Calculated properties

At the HSE level, Cu2 Mg1 S1 Se3 Si1 (Cm) (ordered Cm structure with 50% unlike-atom pairs) shows an E_f of -0.71 eV/atom.
According to DFT-LDA, ordered Si0.5Ge0.5O2 (P21) (remark: doubtful: it includes the strain energy of another functional's geometry) has an E_f of -2.47 eV/atom.
At the PET-OMat-S (machine-learned potential) level, LaNi4Al3 (R-3m) shows an E_f of -0.56 eV/atom.
At the DFT-LDA level, ordered Ge0.8Sn0.2Se0.4Te0.6 (R3m) (remark: doubtful: it includes the strain energy of another functional's geometry) shows an E_f of -0.17 eV/atom.
According to vdW-DF-C09, C3 Hf4 O1 (Cmmm) (remark: doubtful: it includes the strain energy of another functional's geometry) has an E_f of -1.59 eV/atom.
According to DFT-LDA, Bi2 Ge1 Te4 (I-4m2) (remark: doubtful: it includes the strain energy of another functional's geometry) has an E_f of -0.03 eV/atom. Experimentally, Bi2 Ge1 Te4 (alloy, R-3m) has a formation enthalpy of -114 kJ/mol (quantitative DTA).
At the PET-OMAD-S (machine-learned potential) level, Cd1 Ge5 Se4 Te2 (Pmm2) shows an E_f of -0.06 eV/atom.
According to HSE, Al6 Cr1 Zr1 (P4/mmm) (remark: doubtful: it includes the strain energy of another functional's geometry) has an E_f of -0.33 eV/atom.
At the PET-OMAD-S+D3(BJ) (machine-learned potential) level, Ga1 S3 Sb1 (R3m) shows an E_f of -0.53 eV/atom.
At the PET-OMat-S (machine-learned potential) level, Li7 Rh1 (Fm-3m) shows an E_f of -0.03 eV/atom.
At the PET-OMat-S (machine-learned potential) level, Al8 Au1 Pd7 (Cm) shows an E_f of -0.70 eV/atom.
According to r²SCAN, B2 Mo1 Ni1 (Pnma) has an E_f of -0.39 eV/atom.
According to GGA-PBEsol, Fe5GaSn2 (I4/mmm) has an E_f of 0.10 eV/atom.
At the GGA-PBEsol level, Co1 Mn3 Pb2 V2 (R3m) shows an E_f of 0.33 eV/atom.
According to PET-MAD-S 1.6 (machine-learned potential), Ag2 Al9 Cu4 (P-1) has an E_f of -0.06 eV/atom.
According to optB88-vdW, IrGa (R-3m) has an E_f of -0.24 eV/atom. In experiments on IrGa (Pm-3m), the formation enthalpy is -86.6 kJ/mol, or -0.4488 eV/atom (298 K, direct synthesis calorimetry).
At the RPA@r2SCAN level, MoSe2 (P-3m1) shows an E_f of -0.49 eV/atom. As measured, MoSe2 (P63/mmc) has a formation enthalpy of -0.8091 eV/atom (powder, 298.15 K, fluorine-combustion calorimetry).
According to r²SCAN, Cs1 F5 Mn1 Rb1 (Pmmm) has an E_f of -3.04 eV/atom.
According to r2SCAN+D3(BJ), Mo3 Re1 S8 (P-6m2) has an E_f of -0.89 eV/atom.
At the GAM level, Co2 Hf4 Ir1 Ni1 (Pmm2) (remark: doubtful: it includes the strain energy of another functional's geometry) shows an E_f of -0.28 eV/atom.
At the PET-MAD-S 1.6 (machine-learned potential) level, Cl6 In1 Sb1 (C2/m) shows an E_f of -1.09 eV/atom.
At the GGA-PBEsol level, Mo2 N1 O5 Sr2 (P4/mmm) shows an E_f of -2.29 eV/atom.
At the rSCAN level, BiTe (Fm-3m) shows an E_f of -0.05 eV/atom. In the lab, BiTe (P-3m1) shows a formation enthalpy of -34 kJ/mol (298 K, EMF of concentration cells).
According to r²SCAN, ZrTlAl2 (P4/mmm) has an E_f of -0.17 eV/atom.